Compound  Space group  System  Method  Remark  Result  lab value
B1 zirconium nitride  -  +1.5% (110) biaxial strain  vdW-DF  -  minimum optical phonon frequency ω<sub>min</sub> at the Γ point (imaginary modes negative) 420.8 1/cm  -
intermetallic Ni<sub>2</sub>Al<sub>5</sub>  No. 194  -  SevenNet-l3i5 (machine-learned potential)  -  minimum optical phonon frequency ω<sub>min</sub> at the Γ point (imaginary modes negative) 79.82 1/cm  -
CdTeMoO<sub>6</sub>  No. 113  -  PBE+D3(BJ)  -  minimum optical phonon frequency ω<sub>min</sub> at the Γ point (imaginary modes negative) 48.06 1/cm; mean clamped-ion dielectric constant 4.869; mean long-wavelength refractive index 2.207; birefringence (n<sub>e</sub> − n<sub>o</sub>) -0.243  size of the birefringence = 0.2868 (at 514 nm, optically negative, ordinary less extraordinary index)
bismuth scandate (BiScO<sub>3</sub>)  No. 161  lattice fixed to that of BiFeO<sub>3</sub>  PET-OMat-S (machine-learned potential)  -  minimum optical phonon frequency ω<sub>min</sub> at the Γ point (imaginary modes negative) 99.77 1/cm  -
cuprite cuprous oxide  -  uniaxial [111] strain of +3%  PBE+D3  -  minimum optical phonon frequency ω<sub>min</sub> at the Γ point (imaginary modes negative) 55.01 1/cm  -
TiSiN<sub>2</sub>O  No. 9  +1.2% (001) biaxial strain  MACE-MPA-0+D3(BJ) (machine-learned potential)  doubtful: it relaxed to a cell whose proportions differ from the given one's by over 8%  minimum optical phonon frequency ω<sub>min</sub> at the Γ point (imaginary modes negative) 122.1 1/cm  -
alpha-nickel(II) sulfide  -  +2% strain along [1-100], no Poisson relaxation  SevenNet-l3i5 (machine-learned potential)  -  minimum optical phonon frequency ω<sub>min</sub> at the Γ point (imaginary modes negative) 81.50 1/cm  -
indium aluminum phosphide InAlP<sub>2</sub>  No. 156  -  PBEsol  -  minimum optical phonon frequency ω<sub>min</sub> at the Γ point (imaginary modes negative) 71.84 1/cm; mean clamped-ion dielectric constant 9.364  -
intermetallic Cu<sub>5</sub>NiSn<sub>2</sub>  No. 38  -  PET-OMat-S (machine-learned potential)  -  minimum optical phonon frequency ω<sub>min</sub> at the Γ point (imaginary modes negative) 79.56 1/cm  -
ScTaGa2  Pmmm  -  MACE-MPA-0 (machine-learned potential)  -  minimum optical phonon frequency ω<sub>min</sub> at the Γ point (imaginary modes negative) 66.08 1/cm  -
CdHgPCl  Pmm2  +2.4% biaxial strain in the (010) plane, other dimensions held  PBE  -  minimum optical phonon frequency ω<sub>min</sub> at the Γ point (imaginary modes negative) 50.32 1/cm  -
BiSbS<sub>3</sub>  No. 160  lattice fixed to that of BiSbSe<sub>3</sub>  PBE+D3  -  minimum optical phonon frequency ω<sub>min</sub> at the Γ point (imaginary modes negative) 37.50 1/cm  -
zirconium titanium hydride ZrTiH<sub>2</sub>  No. 47  -  SevenNet-0 (machine-learned potential)  -  minimum optical phonon frequency ω<sub>min</sub> at the Γ point (imaginary modes negative) 98.94 1/cm  -
lead calcium hafnium oxide PbCaHf<sub>2</sub>O<sub>6</sub>  No. 123  -  SevenNet-l3i5 (machine-learned potential)  -  minimum optical phonon frequency ω<sub>min</sub> at the Γ point (imaginary modes negative) -175.3 1/cm  -
cubic CaTiO3  Pm-3m  -  SevenNet-l3i5 (machine-learned potential)  -  minimum optical phonon frequency ω<sub>min</sub> at the Γ point (imaginary modes negative) -142.4 1/cm  -
gallium aluminum phosphide GaAlP<sub>2</sub>  No. 156  -  PET-OMat-S (machine-learned potential)  -  minimum optical phonon frequency ω<sub>min</sub> at the Γ point (imaginary modes negative) 87.54 1/cm  -
rhombohedral antimony  No. 166  under 2 GPa  MACE-MPA-0 (machine-learned potential)  -  minimum optical phonon frequency ω<sub>min</sub> at the Γ point (imaginary modes negative) 119.5 1/cm  -
HfV2O6  C222  -  PET-OMat-S (machine-learned potential)  -  minimum optical phonon frequency ω<sub>min</sub> at the Γ point (imaginary modes negative) 67.94 1/cm  -
fluorite calcium fluoride  -  -0.5% (111) biaxial strain  LDA  -  minimum optical phonon frequency ω<sub>min</sub> at the Γ point (imaginary modes negative) 275.0 1/cm; mean clamped-ion dielectric constant 2.373  unstrained CaF2 (Fm-3m): electronic permittivity = 2.06
fluorite-type PtAl2  Fm-3m  -  RPBE  -  minimum optical phonon frequency ω<sub>min</sub> at the Γ point (imaginary modes negative) 221.3 1/cm  -
titanium platinum silicide TiPtSi  No. 216  -  PBE  -  minimum optical phonon frequency ω<sub>min</sub> at the Γ point (imaginary modes negative) 247.7 1/cm  -
mercury zinc telluride HgZnTe<sub>2</sub>  No. 115  -  LDA  -  minimum optical phonon frequency ω<sub>min</sub> at the Γ point (imaginary modes negative) 32.42 1/cm  -
Cd<sub>2</sub>SSe  No. 156  +1.5% (11-20) biaxial strain  PBE  -  minimum optical phonon frequency ω<sub>min</sub> at the Γ point (imaginary modes negative) 37.05 1/cm  -
intermetallic TiTaRu<sub>2</sub>  No. 225  under 3 GPa  revPBE  -  minimum optical phonon frequency ω<sub>min</sub> at the Γ point (imaginary modes negative) 165.9 1/cm  -
scandium gallium oxide ScGa<sub>3</sub>O<sub>6</sub>  No. 146  -  SevenNet-l3i5 (machine-learned potential)  -  minimum optical phonon frequency ω<sub>min</sub> at the Γ point (imaginary modes negative) 145.2 1/cm  -
Zn<sub>2</sub>SeTe  No. 160  -  MACE-MPA-0 (machine-learned potential)  -  minimum optical phonon frequency ω<sub>min</sub> at the Γ point (imaginary modes negative) 44.63 1/cm  -
wurtzite SiGe  -  uniaxial [11-20] strain of +2.4%  PET-OMAD-S (machine-learned potential)  -  minimum optical phonon frequency ω<sub>min</sub> at the Γ point (imaginary modes negative) 68.14 1/cm  -
intermetallic KEuPd<sub>5</sub>Cu<sub>5</sub>  No. 35  -  PET-OMat-S (machine-learned potential)  -  minimum optical phonon frequency ω<sub>min</sub> at the Γ point (imaginary modes negative) 43.11 1/cm  -
MgZn3O4  P3m1  +2.4% biaxial strain in the (11-20) plane, other dimensions held  PBEsol  -  minimum optical phonon frequency ω<sub>min</sub> at the Γ point (imaginary modes negative) 72.18 1/cm  -
BaBeTe2  P3m1  -  PET-OMat-S+D3(BJ) (machine-learned potential)  -  minimum optical phonon frequency ω<sub>min</sub> at the Γ point (imaginary modes negative) 10.75 1/cm  -
lanthanum iridium silicide LaIr<sub>3</sub>Si<sub>2</sub>  No. 191  lattice fixed to that of LaIr<sub>3</sub>Ge<sub>2</sub>  PBEsol  -  minimum optical phonon frequency ω<sub>min</sub> at the Γ point (imaginary modes negative) 48.13 1/cm  -
MgCdHgSe3  P3m1  -  PET-OMAD-S (machine-learned potential)  -  minimum optical phonon frequency ω<sub>min</sub> at the Γ point (imaginary modes negative) 22.65 1/cm  -